Formula; Space group; Case; expt.; Method; Remark; Result
Zn2SSe; P3m1; -1.5% uniaxial strain along [11-20]; -; PET-OMat-S (machine-learned potential); -; min. optical phonon freq. at Γ (imag. as negative) 61.25 cm-1
Pb3BiCs2; R-3m, rhombohedral; -; -; SevenNet-l3i5 (machine-learned potential); -; "G_VRH 7.42 GPa; polycrystalline Young's modulus (Hill) 20.20 GPa; c11 32.91 GPa; c12 17.98 GPa; c13 19.69 GPa; c33 40.93 GPa"
BaRbI3; Pnma, orthorhombic; in the unit cell of RbPbI3; -; GGA-PBE; -; theoretical band gap E_g 3.54 eV
B2NP; P-6m2, hexagonal; -; -; LDA; -; mean atomic volume 12.9 Å^3/atom
Ag2BiPS4; C2/m; -; -; GGA-PBEsol; -; "ρ 6.381 g/cm3; avg. NN distance r_NN 2.597 Å; unit-cell parameter a 12.27 Å; b 3.780 Å; c-axis length 6.663 Å; β angle of the conventional unit cell 100.4 deg"
L12 Fe3Ge; -; -; Fe3Ge (P63/mmc): volume = 12.21 Å³/atom (diffraction); GGA-PBE; -; mean atomic volume 12.2 Å^3/atom
AlGa3B2N6; P3m1, trigonal; -; -; vdW-DF-C09; doubtful: it includes the strain energy of another functional's geometry; E_form -0.37 eV/atom
CuAu-ordered GaAlN2; P-4m2; +3% uniaxial strain along [001], other dimensions held; -; LDA; doubtful; uniaxial stress (tension positive) 8.560 GPa
Ta2W2Mo; Fmm2; -0.8% uniaxial strain along [001]; -; MACE-MPA-0 (machine-learned potential); -; mean atomic volume 16.8 Å^3/atom
orthorhombic tridymite (SiO2); C2221, orthorhombic; -; volume = 15.08 Å³/atom (diffraction); WC; -; mean atomic volume 14.0 Å^3/atom
ZnCdCl4; -; freestanding sheet; -; GGA-PBEsol; -; E_vac − E_VBM 7.88 eV
Al3Ga2As3Sb2; R3m, rhombohedral; -; -; GGA-PBEsol; -; E_form -0.25 eV/atom
AlGaNP; Pmm2, orthorhombic; (001) in-plane biaxial strain of -1%; -; r2SCAN+D3(BJ); doubtful; electronic density of states near the Fermi level (within about 0.2 eV) 0.024 states/eV per atom
GeSb2Se4; -; freestanding sheet; -; rev-vdW-DF2; doubtful; EA 4.97 eV
TiMo2NiSi4; Pm; -; -; GGA-PBE; -; "shortest Ni nearest-neighbour distance 2.324 Å; first-shell Ni bond distance (max.) 2.549 Å"
Cd3Na2Se4; P-43m, cubic; -; -; optB88-vdW; -; harmonic mean of the directional hole effective masses 0.291 m₀